First-principles data

Ni3Pd2PtSi3 [Amm2] by GGA-PBE => energy of formation -0.6 eV/atom
Cu3NaO2 [R-3m] by GGA-PBEsol => energy of formation -0.6 eV/atom
Ni3Pt5Ge2Si6 [Pm] by PET-OMat-S (machine-learned potential) => energy of formation -0.5 eV/atom
ZrSeTe [P6_3mc] by vdW-DF-cx => energy of formation -1.0 eV/atom
MoZrN2 [P-6m2] by GGA-PBEsol => energy of formation -1.1 eV/atom
Ge2Bi2Te5 [Cm] by GGA-PBE => energy of formation -0.1 eV/atom; vs experiment: Ge2Bi2Te5 (P-3m1): formation enthalpy = -210 kJ/mol (powder, 298 K, EMF of concentration cells)
VInP2Br2 [P-6m2] by SCAN (remark: doubtful: it includes the strain energy of another functional's geometry) => energy of formation -0.4 eV/atom
δ-Al3Ni2 by GGA-PBE => energy of formation -0.6 eV/atom; vs experiment: formation enthalpy = -67.5 kcal/mol (298 K)
zincblende CrSb by GGA-PBE => energy of formation 0.6 eV/atom; vs experiment: CrSb (P63/mmc): formation enthalpy = -6 kJ/mol (give or take 0.028, at 298 K, by direct synthesis calorimetry)
Cr3RuAs4 [P2/m] by GGA-PBEsol => energy of formation -0.1 eV/atom
BeCuAs [P6_3/mmc] by GGA-PBEsol => energy of formation 0.2 eV/atom
H3AlS3 [P2_12_12_1] by DFT-LDA (remark: doubtful: it includes the strain energy of another functional's geometry) => energy of formation -0.6 eV/atom
TaNbN2 [P4/mmm] by GGA-PBE (remark: doubtful: it includes the strain energy of another functional's geometry) => energy of formation -0.9 eV/atom
SrSi2 [R-3m] by GGA-PBEsol => energy of formation -0.4 eV/atom; vs experiment: SrSi2 (I41/amd): formation enthalpy = -120.9 kJ/mol (298 K, Knudsen effusion mass spectrometry and weight loss)
LiLaAg4Ge4 [P4mm] by r2SCAN meta-GGA (remark: doubtful: it includes the strain energy of another functional's geometry) => energy of formation -0.1 eV/atom
Sn2NiCuAg4 [P-4m2] by PET-OMat-S (machine-learned potential) => energy of formation 0.0 eV/atom
WC2 [P6_222] by PET-MAD-S 1.6 (machine-learned potential) => energy of formation 1.2 eV/atom
NiPd2PtSi4 [Pm] by GGA-PBE => energy of formation -0.5 eV/atom
Ti3LiS6 [P-3m1] by DFT-LDA (remark: doubtful: it includes the strain energy of another functional's geometry) => energy of formation -1.5 eV/atom
Ca2NCl [P-3m1] by GGA-PBEsol => energy of formation -1.6 eV/atom
NiTi2HfSi4 [Pm] by GGA-PBEsol => energy of formation -0.6 eV/atom
AlGaNiPd [P4mm] by GGA-PBE (remark: doubtful: it includes the strain energy of another functional's geometry) => energy of formation -0.6 eV/atom
MnCdSe2 [R3m] by GGA-PBEsol (remark: not the ground state) => energy of formation -0.4 eV/atom
Ge3N4 [P31c] by PBE+D3(BJ) (remark: doubtful: it includes the strain energy of another functional's geometry) => energy of formation -0.1 eV/atom; vs experiment: Ge3N4 (phase not stated): formation enthalpy = -15.7 kcal/mol (298 K)
ZrGeH2 [Pmm2] by GGA-PBE => energy of formation 0.1 eV/atom
ordered GaSn0.75Si0.25 [I-42m] by RPBE (remark: doubtful: it includes the strain energy of another functional's geometry) => energy of formation 0.2 eV/atom
MgCdPF [P-6m2] by DFT-LDA => energy of formation -1.2 eV/atom
Zn3Cd2S4Se [R3m] by GGA-PBE => energy of formation -0.7 eV/atom
Nb3Rh [Pm-3n] by PET-OMat-S (machine-learned potential) => energy of formation -0.3 eV/atom
InSbSeTe2 [R3m] by PET-OMat-S (machine-learned potential) (remark: doubtful: it includes the strain energy of another functional's geometry) => energy of formation -0.2 eV/atom
In2GaAlSb4 [R3m] by DFT-LDA => energy of formation -0.1 eV/atom
antiperovskite AuRb3O by SevenNet-0 (machine-learned potential) => energy of formation -0.7 eV/atom